| formula | symmetry | functional | remark | result | lab value |
|---|---|---|---|---|---|
| monoclinic Li₂CO₃ | - | revPBE | - | lattice constant a 8.441 Å; unit-cell parameter b 5.062 Å; unit-cell edge length c 6.561 Å; crystallographic angle β 114.14 ° | a = 8.361, b = 4.977, c = 6.196 Å (298 K, neutron powder diffraction, on the paper's own axes) |
| Sm4GaSbS9 | Aea2 | OFR2 | - | lattice constant a 13.590 Å; unit-cell parameter b 13.920 Å; unit-cell edge length c 14.193 Å | a = 13.64, b = 13.983, c = 14.166 Å (293 K, diffraction, on the paper's own axes) |
| skutterudite IrAs₃ | - | vdW-DF2 | - | lattice constant a 8.876 Å | a = 8.467 Å |
| rhombohedral BiFeO₃ | - | vdW-DF-cx | - | lattice constant a 5.561 Å; unit-cell edge length c 13.636 Å | a = 5.58, c = 13.857 Å (powder X-ray diffraction) |
| CsVO₃ | Pbcm, no. 57 | PBE+U | it relaxed far from the starting structure | lattice constant a 5.962 Å; unit-cell parameter b 13.416 Å; unit-cell edge length c 5.741 Å | a = 5.393, b = 12.249, c = 5.786 Å (diffraction, on the paper's own axes) |
| orthorhombic LuFeO3 | Pnma | r2SCAN0 | - | lattice constant a 5.523 Å; unit-cell parameter b 7.539 Å; unit-cell edge length c 5.188 Å | a = 5.547, b = 7.565, c = 5.213 Å (diffraction, on the paper's own axes) |
| cubic double perovskite Ba₂MgWO₆ | - | HSE06+D3 | - | lattice constant a 8.019 Å | a = 8.112 Å (diffraction) |
| wolframite InTaO₄ | - | LDA | - | lattice constant a 4.796 Å; unit-cell parameter b 5.746 Å; unit-cell edge length c 5.118 Å; crystallographic angle β 91.14 ° | a = 4.826, b = 5.775, c = 5.155 Å (wolframite, powder XRD, on the paper's own axes) |
| B2 CsBr | - | RPBE | - | lattice constant a 4.578 Å | a = 4.287 Å (single crystal) |
| rock-salt NaCl | Fm-3m | r2SCAN+D3 | - | lattice constant a 5.555 Å | a = 5.63 Å (NaCl type, 298 K) |
| rock-salt SrO | Fm-3m | revPBE | - | lattice constant a 5.240 Å | a = 5.14 Å (rock salt, 298 K) |
| rocksalt MgO | - | MS2 | - | lattice constant a 4.196 Å | a = 4.2 Å (fcc) |
| LaNiC₂ | Amm2, no. 38 | optB88-vdW | - | lattice constant a 3.983 Å; unit-cell parameter b 4.564 Å; unit-cell edge length c 6.163 Å | a = 3.96, b = 4.564, c = 6.203 Å (orthorhombic Amm2, powder XRD, on the paper's own axes) |
| rocksalt BaTe | Fm-3m, no. 225 | vdW-DF-cx | - | lattice constant a 6.959 Å | a = 6.986 Å (NaCl type) |
| Ba₂GaSe₄ | P2₁/c, no. 14 | vdW-DF2 | - | lattice constant a 13.654 Å; unit-cell parameter b 6.657 Å; unit-cell edge length c 21.594 Å; crystallographic angle β 105.04 ° | a = 13.239, b = 6.431, c = 20.643 Å (single crystal, single-crystal X-ray diffraction, on the paper's own axes) |
| CsErZnTe₃ | Cmcm, no. 63 | GGA-PBEsol | - | lattice constant a 4.329 Å; unit-cell parameter b 16.776 Å; unit-cell edge length c 11.425 Å | a = 4.36, b = 16.706, c = 11.534 Å (153 K, diffraction, on the paper's own axes) |